crystal; symmetry; case; experimental value; functional; remark; result
GaInSb2; Pmc2_1; Pb_In, substitution level 1/8; -; r²SCAN+SOC; doubtful: it includes the strain energy of another functional's geometry; substitutional energy 1.08 eV
AlPtMnTi; F-43m; Ta_Ti, substitution level 1/8; -; r²SCAN+rVV10; -; "calculated largest spacing between adjacent energy levels near the Fermi level 0.477 eV; calculated highest occupied to lowest unoccupied eigenvalue gap 0.000 eV"
2H-MoSe2; P6_3/mmc; Ca_Mo, 12.5% Ca doping; undoped MoSe2 (layer-type, P63/mmc): band gap 1.1 eV; SOGGA11-X; doubtful; "calculated largest spacing between adjacent energy levels near the Fermi level 0.910 eV; calculated highest occupied to lowest unoccupied eigenvalue gap 0.910 eV; net spin magnetic moment per cell 2 μB"
A15 PtTi3; -; Ge_Ti, substitution level 1/24; -; r2SCAN; -; D(E) averaged from about 0.4 eV below to about 0.4 eV above EF 1.074 states/eV per atom
Mo5Ti2; R-3m; Pb_Mo (site 2 of 3), substitution level 1/20; -; vdW-DF-cx; -; D(E) averaged from about 0.4 eV below to about 0.4 eV above EF 0.820 states/eV per atom
MgSe2; C2/m; (100) surface, 9.2 Å film; -; HISS+SOC; doubtful: it includes the strain energy of another functional's geometry; surface energy γ 0.31 J m⁻²
CuO; P4_2/mmc; Sb_Cu, substitution level 1/16; -; r²SCAN+rVV10; doubtful: the cells may be in different spin or electronic states, so their differences needn't come from the stated change; D(E) averaged from about 0.4 eV below to about 0.4 eV above EF 0.585 states/eV per atom
(11-20) InYSe3 surface; R3c; film 10.6 angstroms in thickness; -; HSE06; -; calculated band gap 1.98 eV
MnPtCuAl; -; (110) film, about 11 Å thick, with In for the outermost Al; -; PBEsol; -; "D(E) averaged from about 0.2 eV below to about 0.2 eV above EF 0.475 states/eV per atom; spin polarisation near the Fermi level -16.32 %; maximum spin magnetic moment on a single atom 3.817 μB"
(001) Au4La surface; I4/mmm; film 7.2 angstroms in thickness; -; HSE06; -; D(E) averaged from about 0.2 eV below to about 0.2 eV above EF 0.350 states/eV per atom
MnSr2AsO6; I4/m; neutral V_Mn, 40-atom simulation cell; -; HSE06; -; "calculated largest spacing between adjacent energy levels near the Fermi level 1.038 eV; calculated highest occupied to lowest unoccupied eigenvalue gap 1.038 eV; net spin magnetic moment per cell 9 μB; maximum spin magnetic moment on a single atom 2.768 μB"
Y2C electride; R-3m; (11-20) surface, 8.9 Å film; Y2C (R-3m): work function 2.9 eV (polycrystal, photoelectron spectroscopy); PBEsol; -; vacuum work function 2.76 eV